First-principles data

* CrVO4-type InO$_{4}$V: HSE06 volume per atom 13.6 Å3/atom [expt.: volume = 13.53 Å³/atom (diffraction)]
* Te$_{5}$Tl$_{7}$ in C2/m: r²SCAN volume per atom 36.9 Å3/atom
* SSb$_{4}$Sc$_{5}$ in R-3m: r2SCAN+rVV10 volume per atom 23.5 Å3/atom
* ordered Sn$_{0.5}$Ge$_{0.5}$O$_{2}$ in P2/c: r2SCAN+rVV10 volume per atom 10.4 Å3/atom
* ordered Ta$_{0.25}$Nb$_{0.75}$Te$_{2}$ in P-6m2: vdW-DF3-opt2 volume per atom 26.2 Å3/atom
* Mg$_{2}$Te$_{3}$Zn in Cmc2$_{1}$: r2SCAN+rVV10 volume per atom 31.6 Å3/atom
* ordered Hg$_{0.8}$Zn$_{0.2}$Te in R3m: r2SCAN+rVV10 volume per atom 33.4 Å3/atom
* La$_{4}$PbSe$_{3}$ in I4/mmm: r²SCAN volume per atom 30.7 Å3/atom
* PtSeY$_{2}$ in P6$_{3}$/mmc: r²SCAN volume per atom 24.4 Å3/atom
* Bi$_{2}$Sc$_{5}$Tl$_{2}$ in Cmce: r2SCAN+rVV10 volume per atom 24.6 Å3/atom
* MnO$_{5}$V$_{2}$ in Cmcm: r2SCAN+U volume per atom 13.2 Å3/atom
* Ir5Sn7 in I4mm: r²SCAN volume per atom 19.9 Å3/atom
* CaCdO$_{8}$W$_{2}$ in I-4: r²SCAN volume per atom 12.7 Å3/atom
* O$_{9}$Sc$_{4}$Sr$_{3}$ in R3: r2SCAN0 volume per atom 13.5 Å3/atom
* CaPt$_{5}$ in P6/mmm: r²SCAN volume per atom 18.1 Å3/atom
* Ba3SeO6 in R-3: r2SCANh volume per atom 15.7 Å3/atom